Calculations on PtNi5 (Cmmm) (on the lattice of CoNi5) with HSE06 yield a net magnetization of 0.84 μB per atom. With rVV10, we obtain for monoclinic H2Ba2SOI2 (Cm, No. 8) a Debye temperature Θ_D from the average sound velocity of 158.7 K. Calculations on trigonal lithium thioindate (P-3m1, No. 164) with PBEsol yield a cell volume per atom of 18.4 A^3/atom. Experimentally, LiInS2 (Pna21) has a volume of 22.43 Å³/atom (diffraction). Calculations on tetragonal LuInV2O8 (I-4m2, No. 119) with PET-MAD-S 1.6 (machine-learned potential) (remark: doubtful: the cell is unstable against strain in DFT) yield a bulk modulus B of 152 GPa. With PBEsol, we obtain for beta-cristobalite silica (I-42d, No. 122) (uniaxial [110] strain of +1%) a min. optical phonon freq. at Γ (imag. as negative) of 117.9 1/cm. Calculations on BaZn2Al3 (P6/mmm) with PET-OMAD-S (machine-learned potential) (remark: without LO-TO splitting) yield a highest optical phonon frequency at Γ of 292 1/cm. With SevenNet-0 (machine-learned potential), we obtain for β-erbium dihydride (Fm-3m, No. 225) ((110) biaxial strain, ε = -2%) a strain energy of 3.495 meV atom⁻¹ and an average of the two in-plane principal stresses (tension taken as positive) of -2.489 GPa. With r2SCAN, we obtain for tetragonal Sc2HfPd (P4/mmm, No. 123) (fixed Sc2HfCu cell) a ρ_ph(300 K) in the ab plane of 40.44 μΩ cm, an e-ph resistivity at room temperature (I ∥ c) of 66.11 μΩ cm, a dimensionless electron–phonon coupling λ_el-ph of 0.785 and an electron mean free path (EMFP) at room temperature of 3.011 nm.